Calculated properties

DFT-HSE06 run on Mg6MnNiO8 (No. 123) finished: magnitude of the largest Mn magnetic moment within atomic spheres = 4.16 μ_B, magnitude of the largest Ni magnetic moment within atomic spheres = 1.69 μ_B
DFT-r2SCAN run on BPt (No. 139) finished: V/N = 13.7 A^3/atom; vs observed: BPt (P63/mmc): volume 9.91 Å³/atom (diffraction)
r2SCAN+rVV10 run on Au5Ba12Pd (No. 12) finished: calculated band gap = 0.00 eV
r2SCAN+U run on Cl2FTlV (No. 123) finished: V–F nearest-neighbor distance = 2.05 angstrom, V–Cl nearest-neighbor distance = 2.54 angstrom, Tl–Cl nearest-neighbor distance = 3.27 angstrom
DFT-r2SCAN run on CuSe2Y (No. 10) finished: m_e* (10° from [10−1]) = 0.29 m0, m_e* (5° from [101]) = 0.45 m0, m_e* along b = 0.65 m0
DFT-r2SCAN run on CrH2 (No. 139) finished: ε_2 at 0.5 eV excluding the intraband (Drude) term = 21, ε_2 at 0.75 eV excluding the intraband (Drude) term = 23, ε_2 at 1 eV excluding the intraband (Drude) term = 17, ε_2 at 1.25 eV excluding the intraband (Drude) term = 17, ε_2 at 1.5 eV excluding the intraband (Drude) term = 17, ε_2 at 2 eV excluding the intraband (Drude) term = 16
DFT-r2SCAN run on Pt5TiZn4 (No. 123) finished: Ti 3d projected DOS at the Fermi level (states/eV per Ti atom) = 1.10, Pt 5d projected DOS at the Fermi level (states/eV per Pt atom) = 0.23, Zn 3d projected DOS at the Fermi level (states/eV per Zn atom) = 0.009
DFT-r2SCAN run on BaCuSn2 (No. 63) finished: reflectance at a wavelength of 450 nm = 43 %, reflectance at a wavelength of 550 nm = 48 %, reflectance at a wavelength of 633 nm = 49 %, reflectance at a wavelength of 650 nm = 49 %
DFT-r2SCAN run on Ag4In2Y3 (No. 12) finished: number of 5p electrons per indium atom in filled states = 2.7, centroid of the occupied In 5p PDOS (E_F = 0) = -2.07 eV
DFT-HSE06 run on InSbSe2 (No. 166) finished: calculated band gap = 0.00 eV
DFT-r2SCAN run on Mn4TaW (No. 216) finished: Mn-site μ_spin magnitude (incl. SOC) = 2.09 μ_B
DFT-r2SCAN run on C2LaNi (No. 9) finished: V/N = 13.8 A^3/atom
r2SCAN+rVV10 run on C8H11CdN9O10 (No. 2) finished: V/N = 9.0 A^3/atom
DFT-r2SCAN run on CoHfNiSn (No. 216) finished: B_0 = 160 GPa
r2SCAN+rVV10 run on BiTiS2 (P3m1) finished: D(E_F) = 0.63 per eV per atom
DFT-r2SCAN run on InIrZn (No. 47) finished: mean Bader basin volume V_Bader of Ir = 22.1 Å³, mean Bader basin volume V_Bader of Zn = 14.9 Å³, mean Bader basin volume V_Bader of In = 20.0 Å³